First-principles data

- 33R-SiC, uniaxially strained by -1% along [11̄00]: PBE mean atomic volume 10.4 Å³ per atom; vs lab value: unstrained SiC (P3m1): volume = 10.34 Å³/atom (diffraction)
- Cu2CdSiSe4 (I-4), +1% uniaxial strain along [001]: PBEsol mean atomic volume 22.1 Å³ per atom
- BaSr2Sn3O6 (C2), -2.4% biaxial strain in the (001) plane: LDA mean atomic volume 16.2 Å³ per atom
- CaCu5-type GdCu₅: SevenNet-l3i5 (machine-learned potential) mean atomic volume 15.1 Å³ per atom; vs lab value: volume = 14.96 Å³/atom (diffraction)